First-principles data

antifluorite sodium selenide
functional: r2SCAN
V/N: 25.8 Å³ per atom
experiment: volume 26.31 Å³/atom (diffraction)

rhombohedral ZnSiS3 in R-3
functional: r2SCAN+D3(BJ)-ATM
remark: doubtful: it includes the strain energy of another functional's geometry
formation energy per atom: -0.72 eV per atom

hexagonal Cs2AgAuTe2 in P-6m2
functional: MACE-MPA-0 (machine-learned potential)
remark: without LO-TO splitting
highest Γ-point phonon frequency: 140 1/cm

tetragonal ordered Mg0.5Zn0.5Se in P-4m2
functional: PBEsol
V/N: 24.2 Å³ per atom

orthorhombic ordered Cs0.5Rb0.5Te in Pmc2_1
functional: PBEsol
remark: without LO-TO splitting
highest Γ-point phonon frequency: 159 1/cm

B1 calcium oxide, under 8 GPa
functional: r2SCAN
⟨ε_∞⟩: 3.556
long-wavelength refractive index n_∞ averaged over polarisation directions: 1.886
birefringence Δn (n_e − n_o): 0.000
experiment: CaO (cubic, Fm-3m) at ambient pressure: refractive index 1.83 (at 589 nm, light microscopy); CaO (rocksalt, Fm-3m) at ambient pressure: electronic permittivity 3.33

monoclinic Ag4In3SnSb4 in Pm
functional: PBEsol
bulk modulus: 70 GPa

trigonal CsKAsH in P3m1
functional: BEEF-vdW
remark: doubtful
directional harmonic mean hole mass ⟨1/m_h*⟩⁻¹: 1.609 m0